Computed values

When perovskite NdScO3 is calculated with vdW-DF2, the incompressibility is 150 GPa.

When Ce3Al intermetallic in P63/mmc is calculated with RPBE, the spin moment of cerium is 0.61 Bohr magnetons.

When CaBi2 intermetallic in Cmcm is calculated with r2SCAN+D3, the formation energy per atom is -0.65 eV/atom.

When SiI4 in Pa-3 is calculated with DFT-LDA, the atomic volume is 37.5 Å3/atom. Experimentally, it has a volume of 42.98 Å³/atom (diffraction).

When Th2Se5 in Pbcn is calculated with r2SCANh, the computed band gap is 1.56 eV.

We ran DFT-LDA on Ti2InC MAX phase and found that its incompressibility is 149 GPa. In experiments on it, the bulk modulus is 148 GPa (MAX phase).

We ran r2SCAN meta-GGA on Ba4B11O20F in Cmc21 and found that its cohesive energy E_coh is 6.62 eV/atom.

When Ba2GaSe4 in P21/c is calculated with B3LYP, the a-axis lattice constant is 13.514 Å, the lattice parameter b is 6.583 Å, the unit cell dimension c is 21.554 Å and the lattice angle β is 104.72 °. In the lab, it shows a = 13.239, b = 6.431, c = 20.643 Å (single crystal, single-crystal X-ray diffraction, on the paper's own axes).

When Co2Al5 intermetallic in P63/mmc is calculated with vdW-DF2, the vL is 6.97 km/s, the transverse sound velocity vt is 4.13 km/s and the Debye temperature TD is 559 K. In the lab, it shows a Debye temperature of 601 K (single crystal, calorimetric, relaxation calorimetry).

When BiTeCl in P63mc is calculated with r2SCAN+D4, the atomic volume is 33.5 Å3/atom.

We ran HSEsol on Ba2NiWO6 in Fm-3m and found that its spin moment of nickel is 1.73 Bohr magnetons. Experimentally, it has an ordered moment of 2.3 μB (perovskite, for Ni, neutron diffraction).

We ran r2SCANh on strontium gallium sulfide (SrGa2S4) in Fddd (r²SCAN-relaxed geometry) and found that its computed smallest valence-to-conduction band separation at the same k-point is 3.94 eV.

We ran optB88-vdW on Gd4GaSbS9 in Aea2 and found that its a-axis lattice constant is 13.637 Å, its lattice parameter b is 13.970 Å and its unit cell dimension c is 14.183 Å. Experimentally, it has a = 13.573, b = 13.896, c = 14.098 Å (293 K, diffraction, on the paper's own axes).

When Zr5Ge3 in P63/mcm is calculated with PET-MAD (a learned potential that was trained on r2SCAN), at its own relaxed structure and not DFT's, the formation energy per atom is -0.88 eV/atom.

We ran DFT (PBE) on YAl2 in Fd-3m and found that its atomic volume is 20.4 Å3/atom.

We ran optB88-vdW on monoclinic Cu2GeS3 in Cc and found that its incompressibility is 73 GPa.

When lithium zinc tin selenide (Li2ZnSnSe4) in Pc is calculated with HSE06+D3, the a-axis lattice constant is 6.610 Å, the lattice parameter b is 6.944 Å, the unit cell dimension c is 10.495 Å and the lattice angle β is 128.94 °. Experiment gives Li2ZnSnSe4 (Pc) a = 6.685, b = 7.03 Å (single crystal, 296 K, single-crystal X-ray diffraction, on the paper's own axes).

When rock-salt CaSe in Fm-3m is calculated with vdW-DF-cx (remark: without LO-TO splitting), the maximum zone-center phonon frequency (no LO-TO splitting) is 184 cm-1. Experiment gives it a highest zone-centre phonon of 168 cm⁻¹ (single crystal, infrared reflection).

When FeGa3 intermetallic in P42/mnm is calculated with PBE0, the computed smallest valence-to-conduction band separation at the same k-point is 2.20 eV.

When ytterbium nickel phosphide (Yb2Ni12P7) in P-6 is calculated with r2SCAN meta-GGA, the formation energy per atom is -0.78 eV/atom.

When LiAl(PO4)(OH) in P-1 is calculated with r2SCAN+rVV10, the formation energy per atom is -2.60 eV/atom.

We ran r2SCAN+D4 on CeCoIn5 intermetallic in P4/mmm and found that its elastic constant C33 is 132 GPa, its elastic constant C44 is 39.9 GPa and its elastic constant C66 is 45.5 GPa.

We ran optB88-vdW on tetragonal TlInSe2 and found that its elastic constant C33 is 73.7 GPa, its elastic constant C44 is 11.8 GPa and its elastic constant C66 is 11.1 GPa. In the lab, it shows a C33 of 83.54 GPa (single crystal, ultrasonic pulse-echo overlap), a C44 of 11.88 GPa (single crystal, ultrasonic pulse-echo overlap) and a C66 of 11.24 GPa (single crystal, ultrasonic pulse-echo overlap).

We ran r2SCAN meta-GGA on orthorhombic BaH2 and found that its a-axis lattice constant is 6.839 Å, its lattice parameter b is 4.160 Å and its unit cell dimension c is 7.901 Å. Experimentally, BaH2 (Pnma) has a = 6.81, b = 4.168, c = 7.87 Å (powder X-ray diffraction, on the paper's own axes).

When AgPd(IO3)3 in P-1 (r²SCAN-relaxed geometry) is calculated with CAM-B3LYP, the computed smallest valence-to-conduction band separation at the same k-point is 6.62 eV.

We ran HSEsol on geversite (PtSb2) and found that its Debye temperature TD is 315 K. Experimentally, it has a Debye temperature of 325 K (single crystal, 300 K, calorimetric, approximate, heat capacity).

When cubic CsPbCl3 is calculated with DFT (PBEsol), the computed smallest valence-to-conduction band separation at the same k-point is 1.84 eV.

When zinc-blende BP in F-43m is calculated with r2SCAN0 (remark: of the electrons alone, at long wavelengths), the RI is 2.85 and the Δn is 0.000. As measured, it has a refractive index of 3.32 (at 488 nm, 298 K, Brewster angle).

We ran BEEF-vdW on ScAu2 intermetallic in I4/mmm and found that its a-axis lattice constant is 3.591 Å and its unit cell dimension c is 8.915 Å. In the lab, it shows a = 3.508, c = 8.725 Å (MoSi2 type).

When Ni3TeO6 in R3 is calculated with revPBE, the atomic volume is 10.9 Å3/atom. In experiments on it, the volume is 10.34 Å³/atom (diffraction).

We ran DFT-LDA on neodymium nickel boride (Nd3Ni13B2) in P6/mmm and found that its vL is 5.66 km/s, its transverse sound velocity vt is 2.97 km/s and its Debye temperature TD is 428 K. When it is measured, the Debye temperature is 285.9 K (from data over 0.3-300 K).

When perite (PbBiO2Cl) is calculated with DFT (PBEsol), the atomic volume is 19.2 Å3/atom. As measured, it has a volume of 19.49 Å³/atom (diffraction).